Calculated properties

parascandolaite (F3KMg) by PBEsol, harmonic, on the crystal relaxed again in that => highest phonon at Γ with LO-TO splitting 552 cm⁻¹
MoPt2-type VPt2 [Immm] by LAK => formation energy -0.58 eV/atom [lab value: formation enthalpy = -111.6 kJ/mol (direct synthesis calorimetry at 1473 K)]
LiLuF4 [I41/a] by BEEF-vdW => lattice constant a 5.216 Å, lattice constant c 10.773 Å [lab value: a = 5.132, c = 10.59 Å (scheelite type)]
chalcopyrite AgGaS2 [I-42d] by B3LYP (remark: the highest polar mode's) => TO phonon at Γ 337 cm⁻¹
Ba2O8V2Zn [P2_1/c], with r2SCAN cell and atomic positions by r2SCAN with independent particles and HSE06's gap, where absorption reaches 1 per μm => calculated optical gap 5.19 eV
AlZr3 [Pm-3m] by PBE+D3 => lattice constant a 4.322 Å [lab value: a = 4.37 Å (L1_2)]
Cs2CdSn3Se8 [P212121] by rVV10 => calculated least direct gap 0.77 eV [lab value: band gap = 2.16 eV (orthorhombic)]
BaGa2Ge2O8 [P2_1/c] by RPBE => calculated least direct gap 3.29 eV
Cd3Cs2Te4 [Ibam], geometry optimized at the r²SCAN+rVV10 level by evGW0 => calculated least direct gap 3.11 eV [lab value: band gap = 2.45 eV (single crystal, direct, undoped)]
Pb5Ge3O11 [P3] by HSE06+D3 => calculated least direct gap 3.49 eV [lab value: band gap = 3.2 eV (single crystal, approximate)]
BiMg2O6V [Pnma] by r2SCAN+rVV10 => formation energy -2.52 eV/atom
Cd2EuP2 [P-3m1] by r2SCAN0 => magnetic moment 1.40 μB/atom [lab value: saturation moment per atom = 1.38 μB (trigonal CaAl2Si2-type, 1.8 K, magnetometry)]
Ni3S2 [R32] by BEEF-vdW => longitudinal speed of sound 5.65 km/s, transverse speed of sound 3.00 km/s, Debye temperature 415 K
Tl2Cd2(SO4)3 [P213] by vdW-DF-cx => calculated least direct gap 4.47 eV
crednerite CuMnO2 by HSE06+D3 => isotropic shear modulus 45.7 GPa, isotropic Young's modulus 123 GPa, isotropic Poisson's ratio 0.348, elastic constant C11 142 GPa, elastic constant C12 58.1 GPa, elastic constant C13 87.5 GPa
Lu5Si3 [P6_3/mcm] by r²SCAN => lattice constant a 8.187 Å, lattice constant c 6.130 Å [lab value: a = 8.241 Å (Mn5Si3 type)]